We ran PBEsol on TlScAg2S4 (I-4) and found that its m_e* is 0.31 m_e.
We ran HSE12s on Zn2Hg2CdS5 (C222_1) and found that its calculated smallest direct gap is 1.589 eV.
When Sn2Mn2Tm (I4/mmm) is calculated with HSE06 (remark: doubtful: it relaxed to a cell whose proportions differ from the given one's by over 8%), the net spin moment is 1.94 μB per atom.
When VMo3S8 (P-6m2) (+1.5% biaxial strain in the (0001) plane) is calculated with rev-vdW-DF2, the average volume per atom is 18.1 A^3/atom.
When Mo3VS7Se (P3m1) (on the lattice of TaMo3S7Se) is calculated with LDA, the density of electronic states g(E) within roughly 0.4 eV on either side of the Fermi level is 0.184 states/eV per atom, the spin polarisation in the vicinity of the Fermi level is -13.45 % and the maximum spin magnetic moment on a single atom is 0.663 Bohr magnetons.
When hexagonal ZnTe (P6_3mc) is calculated with N12, the m_e* is 0.09 m_e. In experiments on ZnTe (F-43m), the electron mass is 0.13 m_e.
We ran BEEF-vdW on ZnHg2Te3 (P-3m1) and found that its density of electronic states g(E) within roughly 0.2 eV on either side of the Fermi level is 0.606 states/eV per atom.
When Ga2CdAsPO7 (R3) is calculated with HSE06, the calculated smallest direct gap is 3.994 eV.
When RhBaSO6 (P312) is calculated with r2SCAN (remark: doubtful), the E_f is -1.53 eV atom⁻¹.
We ran r2SCAN on In3ZnSr (I4mm) and found that its average volume per atom is 25.9 A^3/atom.
When MgCa (Pm-3m) is calculated with r2SCAN, the bulk elastic modulus is 26 GPa.
When IrTa4 (I4/m) is calculated with HISS, the calculated band gap is 0.00 eV.
We ran r2SCAN on Al4CO4 (Cmc2_1) (+1% biaxial strain in the (001) plane) and found that its E_strained − E_unstrained is 1.854 meV/atom and its half-trace of the in-plane stress tensor (compression negative) is 2.566 GPa.
When MoTiNbS6 (P3m1) (-2% biaxial strain in the (0001) plane) is calculated with HSE06+D3(BJ), the density of electronic states g(E) within roughly 0.2 eV on either side of the Fermi level is 0.234 states/eV per atom, the E_strained − E_unstrained is 12.68 meV/atom and the half-trace of the in-plane stress tensor (compression negative) is -6.095 GPa.
When CH8N4O4Te (P-1) (-2% biaxial strain in the (100) plane) is calculated with r²SCAN+rVV10, the average volume per atom is 9.0 A^3/atom.
We ran PBEsol on IrAg2SrF8 (P2/m) and found that its density of electronic states g(E) within roughly 0.4 eV on either side of the Fermi level is 0.503 states/eV per atom, its spin polarisation in the vicinity of the Fermi level is -26.27 % and its maximum spin magnetic moment on a single atom is 0.523 Bohr magnetons.
When Sc4N2Te3 (Pnma) (-3% uniaxial strain along [100]) is calculated with HSE06, the maximum first-shell Sc–neighbour separation r_max is 2.108 Å and the average strain perpendicular to the loading direction is 0.866 %.
When CaO2 (Pa-3) is calculated with HSE06, the calculated band gap is 5.76 eV.
We ran PBEsol on Al4Co2Fe (I4/mmm) and found that its density of electronic states g(E) within roughly 0.2 eV on either side of the Fermi level is 0.444 states/eV per atom, its spin polarisation in the vicinity of the Fermi level is 7.05 %, its isotropic shear modulus μ (Hill approximation) is 103.5 GPa, its Young's modulus E in the Hill approximation is 255.8 GPa, its stiffness matrix element C11 is 292.5 GPa and its stiffness matrix element C12 is 98.52 GPa.
When GaRuFe (Cm) is calculated with PBEsol (remark: not the ground state), the volumetric mass density is 9.933 g/cm^3, the average nearest-neighbour interatomic distance is 2.495 Å, the lattice parameter a is 5.918 Å, the b-axis length is 8.205 Å, the cell parameter along the c axis is 6.413 Å and the cell angle beta (conventional cell) is 103.2 deg.
We ran HSE06@PBE on Zn4SSe2Te (Pmm2) (at 2 GPa) and found that its calculated smallest direct gap is 1.985 eV.
When Ba2GaNbO6 (Fm-3m) is calculated with HSE06, the volumetric mass density is 6.808 g/cm^3, the average nearest-neighbour interatomic distance is 2.165 Å, the lattice parameter a is 8.043 Å and the mean bond length between the Ga site and its 6 nearest neighbours is 2.032 Å.
We ran LDA on Ir5Pd (P4/mmm) (on the lattice of Pt5Pd) and found that its density of electronic states g(E) within roughly 0.2 eV on either side of the Fermi level is 1.131 states/eV per atom.
We ran HSEsol on CoOs4Hf5 (P4/mmm) (+3% biaxial strain in the (001) plane) (remark: doubtful) and found that its density of electronic states g(E) within roughly 0.2 eV on either side of the Fermi level is 0.207 states/eV per atom.
We ran optPBE-vdW on Sn4PtPd2 (C2/m) and found that its E_f is -0.41 eV atom⁻¹.
When W2VO6 (P42/mnm) is calculated with PBEsol+DMFT, the long-time d-shell moment in the paramagnet (maximum over sites) is 2.765 Bohr magnetons and the maximum equal-time d-shell moment is 2.933 Bohr magnetons.
We ran PBEsol on Pd8CoCuIn6 (I4/mmm) and found that its average volume per atom is 16.0 A^3/atom.
When Ir5Fe2 (Immm) is calculated with MACE-MPA-0 (machine-learned potential) (remark: not the ground state), the average volume per atom is 13.8 A^3/atom.
When Ru2ZrN (P4/nmm) (on the lattice of ZrNb2N) is calculated with r2SCAN, the net spin moment is 0.36 μB per atom.
We ran r2SCAN on W5MoN6 (P3m1) (-1% biaxial strain in the (0001) plane) and found that its average volume per atom is 11.5 A^3/atom.
When ordered Hg0.25Mg0.75S (R3m) is calculated with GAM, the stiffness matrix element C13 is 31.17 GPa, the stiffness matrix element C33 is 92.59 GPa, the stiffness matrix element C44 is 18.10 GPa, the polycrystalline Poisson's ratio ν (Hill average) is 0.321, the polycrystalline longitudinal sound velocity is 4.794 km/s and the transverse wave speed c_T in a polycrystalline solid is 2.460 km/s.
When Fe2PtAl3 (P4/mmm) is calculated with PBEsol, the stiffness matrix element C13 is 148.1 GPa, the stiffness matrix element C33 is 314.8 GPa, the stiffness matrix element C44 is 127.1 GPa, the maximum spin magnetic moment on a single atom is 0.288 Bohr magnetons and the polycrystalline Poisson's ratio ν (Hill average) is 0.311.